Calculated properties

compound, symmetry, system, functional, remark, mean atomic volume [Å3/atom], measured
AlB4NP4, R3m, -, SCAN+rVV10, -, 11.9, -
VNbBr6, Fm-3m, at 3 gigapascals, PET-OMat-S (machine-learned potential), -, 32.5, -
Rh2YP2, P4/nmm, -2% strain applied along the [001] axis, r2SCAN meta-GGA, -, 15.8, -
PbGeP2, I-42d, -, DFT (PBEsol), -, 22.9, -
CoMnV6, Cmmm, -, HSE06 hybrid DFT, -, 12.0, -
Ag7Ir, Fm-3m, at 3 gigapascals, r2SCAN meta-GGA, -, 16.4, -
Ga5AlCu2La2, Amm2, -, DFT (PBEsol), -, 18.7, -
GaBrF, P-1, -, vdW-DF, -, 24.0, -
BNH2, P43212, at 1 gigapascals, rVV10, -, 8.5, BNH2 (P43212) at ambient pressure: volume = 10.14 Å³/atom (diffraction)
Pt2Nb2Se5Te3, P3m1, -, rVV10, -, 24.7, -
Rh6V7, R-3m, -, DFT (PBEsol), -, 13.8, -
Fe3Si2, R-3m, under biaxial strain of -1.5% in the (0001) plane, DFT (PBEsol), -, 11.8, -
Zn2SnCdTe4, Ama2, -, SevenNet-l3i5 (machine-learned potential), -, 34.9, -
Ni3AgSn2Sb, Cm, -3% biaxial strain in the (100) plane, HISS, -, 16.7, -
rhombohedral AlBiO3, -, under biaxial strain of -1% in the (11-20) plane, PET-MAD-S 1.6 (machine-learned potential), -, 10.9, -
KTlBiH, P3m1, -, r2SCAN+D3(BJ), -, 28.9, -
Co21Ga2B6, Fm-3m, at 8 GPa, MACE-MPA-0 (machine-learned potential), -, 9.6, -
HgCu2GeSe2Te2, Fmm2, -, PET-MAD-S 1.6 (machine-learned potential), -, 26.0, -
Al2In2NAs3, Pmm2, -1% strain applied along the [001] axis, MACE-MPA-0 (machine-learned potential), -, 22.2, -
Ni2GeSi, P21, -, vdW-DF3-opt1, -, 12.1, -
Au5PtRhFe, Pmm2, -, r2SCAN meta-GGA, -, 16.2, -
ZnHgV2O7, C2, C2 order with 33% unlike pairs, r2SCAN meta-GGA, -, 13.7, -
36H-SiC, P3m1, +3% uniaxial strain along [0001], HSE06 hybrid DFT, -, 10.5, unstrained SiC (P3m1): volume = 10.33 Å³/atom (diffraction)
ZrCo3Ge2Si2, Pm, -, r2SCAN meta-GGA, -, 13.7, -
SnHfSe2Te2, Pm, under biaxial strain of -2% in the (001) plane, r2SCAN+D3(BJ), -, 28.7, -
GeSi10C5, P3m1, at 4 gigapascals, r2SCAN meta-GGA, -, 12.4, -
Al6Ga2Ir, P-62m, -, HSE06 hybrid DFT, -, 16.6, -
LuLiCl4, I41/a, under biaxial strain of +1.2% in the (100) plane, MACE-MPA-0 (machine-learned potential), -, 22.8, -
C6H10Br2N2Pt, P21/c, at 4 GPa, r2SCAN+D3(BJ), doubtful: the cell isn't fully relaxed, 9.5, "C6H10Br2N2Pt (P21/c) at ambient pressure: volume = 12.18 Å³/atom (190 K, diffraction)"
Al2PAs, P-4m2, -, GFN1-xTB (tight binding), -, 21.5, -
In2Cu3, R-3m, -, DFT (PBEsol), -, 16.6, -
WNi2Si3, Pmc21, +1.5% biaxial strain in the (100) plane, r2SCAN meta-GGA, -, 13.0, -